Calculated properties

Calculations on NaLuPoTe (R-3m) (2 + 2 superlattice) with PBEsol yield a K0 of 31 GPa. With PBEsol, we obtain for tetragonal TaTlK₂Se₄ (I4̄2m) (-3.6% biaxial strain in the (001) plane) a ΔE vs. the undeformed cell of 11.36 meV atom⁻¹ and an average in-plane stress (tensile positive) of -1.767 GPa. With r²SCAN-L, we obtain for trigonal Y₂LaNC₂ (P3̄m1) (+2% biaxial strain in the (0001) plane) an average DOS within approximately ±0.2 eV of the Fermi level of 1.077 states/eV per atom, a ΔE vs. the undeformed cell of 8.907 meV atom⁻¹ and an average in-plane stress (tensile positive) of 4.403 GPa. With r²SCAN, we obtain for SrS2 (Immm) (on the lattice of BaS2) (remark: without LO-TO splitting) a highest-frequency Γ mode without LO–TO splitting of 468 cm-1. When SrS2 (C2/c) is measured, the highest zone-centre phonon is 474 cm⁻¹ (nanostructure, Raman). Calculations on orthorhombic Al₂GaN₃ (Imm2) with r²SCAN yield a lowest zone-center optical phonon frequency (negative if imaginary) of 220.5 cm-1, an orientation-averaged phonon thermal conductivity at room temperature of 113.9 W/(m K) and a Tr(κL)/3 at room temperature with zero isotopic mass variance of 119.4 W/(m K). Calculations on rhombohedral LiK₂P (R3m) with PET-MAD-S 1.6 (machine-learned potential) (remark: doubtful: it relaxed to a cell whose proportions differ from the given one's by over 8%) yield a C44 of 9.87 GPa, a polycrystalline Poisson's ratio ν (Hill average) of 0.182, a longitudinal sound velocity vl (polycrystalline) of 3.920 km s⁻¹, an aggregate shear-wave velocity VS of 2.445 km s⁻¹ and an elastic-constant Debye temperature TD of 262.1 K. With PBEsol+DMFT, we obtain for orthorhombic Co₂YGe₂ (Fmmm) a theoretical E_gap of 0.0 eV. Calculations on LuGaAl2Se6 (R3m) with r²SCAN yield a mass density of 5.106 g/cc, an avg. NN distance rNN of 2.468 angstrom, an a-axis lattice constant of 3.864 angstrom, a lattice parameter c of 58.28 angstrom and an average distance from the Se site to its first coordination shell of 2.684 angstrom. Calculations on tetragonal SnGeTe (P4/nmm) with HSE06 yield a theoretical E_gap of 0.0 eV. Calculations on hexagonal LiSrAs (P6̄m2) with evGW0@r²SCAN yield a theoretical E_gap of 1.5 eV. Calculations on tetragonal Pd₄Se (P4̄2₁c) (+1.2% uniaxial strain along [001]) with AM05 yield an average DOS within approximately ±0.2 eV of the Fermi level of 0.456 states/eV per atom, a ΔE vs. the undeformed cell of 0.602 meV atom⁻¹ and an axial stress under uniaxial loading (tensile positive) of 1.003 GPa. Calculations on monoclinic Cd₂CaCs₂Te₄ (C2/m) with r²SCAN+D3(BJ)-ATM yield a total (electronic + ionic) dielectric constant of 10. With HSE06, we obtain for monoclinic Ga₃AlLa₄ (Cm) (-2% biaxial strain in the (001) plane) a V/N of 28 Å3/atom. With MACE-MPA-0 (machine-learned potential), we obtain for orthorhombic SrLaSb₂As₂ (Amm2) a formation energy per atom of -0.8 eV atom⁻¹. With OFR2, we obtain for orthorhombic ZnPt₂Rh (Cmmm) (-3% biaxial strain in the (001) plane) a V/N of 14 Å3/atom. Calculations on bcc tantalum (-1.5% biaxial strain in the (111) plane) with LDA yield a bulk resistivity × MFP, basal plane of 4.130 10⁻¹⁶ Ω m², a ρλ figure of merit for c-axis transport of 4.022 10⁻¹⁶ Ω m², a ΔE vs. the undeformed cell of 6.588 meV atom⁻¹ and an average in-plane stress (tensile positive) of -4.422 GPa.